Task: estimate the DFT-PBEsol result for Ni4Pt4CoFe3 [Pmm2].
Answer: D(E) averaged from about 0.4 eV below to about 0.4 eV above E_F 0.897 states/eV per atom, spin polarization near the Fermi level -51.87 % and maximum atom-resolved spin moment 3.054 μ_B

Task: estimate the SevenNet-0 (machine-learned potential) result for Co4CaSrAs4 [C2/m] (remark: without LO-TO splitting).
Answer: highest Γ-point phonon frequency 273 1/cm

Q: What does DFT-PBE give for SnZnSe2 [P4/mmm]?
A: The lowest Γ-point phonon frequency excluding acoustic modes (imaginary reported as negative) is -122.6 1/cm.

Measurements on unstrained BN (F-43m) find a volume of 5.91 Å³/atom (diffraction).
Q: What does non-SCC DFTB (tight binding) give for wurtzite boron nitride (-1.5% biaxial strain in the (0001) plane)?
A: The volume is 6.2 Å3/atom.